Simulation summary

We ran DFT-r2SCAN on Nb6Mn6ZnGaSi4 [C2/m] and found that its formation enthalpy is -0.4 eV/atom.
We ran r2SCAN+rVV10 on FeScGeSe5 [P-1] and found that its formation enthalpy is -0.7 eV/atom.
We ran r2SCAN+U on sodium chromium fluoride (NaCrF₆) [R3̄] and found that its formation enthalpy is -2.5 eV/atom.
When strontium copper oxide (SrCu₄O₃) [Cm] is calculated with DFT-r2SCAN, the formation enthalpy is -1.1 eV/atom.
We ran r2SCAN+rVV10 on bismuth indium telluride (BiIn₃Te₆) [P3m1] and found that its formation enthalpy is -0.4 eV/atom.
When Ba3WInP4 [P21/m] is calculated with DFT-r2SCAN, the formation enthalpy is -0.9 eV/atom.
When GaGeBi₂ [Pm] is calculated with r2SCAN+rVV10, the formation enthalpy is 0.1 eV/atom.
We ran DFT-r2SCAN on Cs4SnGe8 [I4mm] and found that its formation enthalpy is -0.2 eV/atom.
We ran DFT-r2SCAN on GaCr₄GeC₂ [P6̄m2] and found that its formation enthalpy is -0.1 eV/atom.
When MgPdBi2 [Cmce] is calculated with r2SCAN+rVV10, the formation enthalpy is -0.3 eV/atom.
We ran DFT-r2SCAN on potassium antimonide (KSb) [P2₁/c] and found that its formation enthalpy is -0.6 eV/atom. In experiments on it, the formation enthalpy is -82.42 kJ/mol, or -0.4271 eV/atom (298.15 K, National Bureau of Standards selected value).
We ran DFT-r2SCAN on Au₂GeMoO₆ [C2] and found that its formation enthalpy is -1.3 eV/atom.
When potassium titanium bismuth telluride (KTi₂BiTe) [I4mm] is calculated with DFT-r2SCAN, the formation enthalpy is -0.6 eV/atom.
When BiAg₂GeO₅ [P1̄] is calculated with r2SCAN+rVV10, the formation enthalpy is -1.0 eV/atom.
When lithium copper iron selenide (LiCuFe₃Se₄) [P4̄3m] is calculated with DFT-r2SCAN, the formation enthalpy is -0.4 eV/atom.
When As₄Te₂S₄ [I4₁/amd] is calculated with r2SCAN+rVV10, the formation enthalpy is 0.0 eV/atom.